Simulation summary

diaspore (HAlO2) in Pnma
functional: MACE-MPA-0+D3(BJ) (machine-learned potential)
compression modulus: 154 GPa
experiment: bulk modulus 145.3 GPa (ultrasonics by Haussühl)

TiSi in Cmmm
functional: PBE
electronic density of states near the Fermi level (within about 0.2 eV): 0.568 states/eV per atom

Ga2AlAsSb2 in P3m1
functional: PET-MAD-S 1.6 (machine-learned potential)
volume per atom: 27 Å³ per atom

AgIn3 in I4/mmm, ε_biax = -1% in the (001) plane
functional: PBEsol
length of lattice vector a: 4.455 Å
lattice constant c: 8.912 Å
D_calc: 8.493 g cm⁻³
avg. NN distance rNN: 3.150 Å
shortest Ag nearest-neighbour distance: 3.150 Å
longest center-to-vertex distance in the Ag coordination polyhedron: 3.150 Å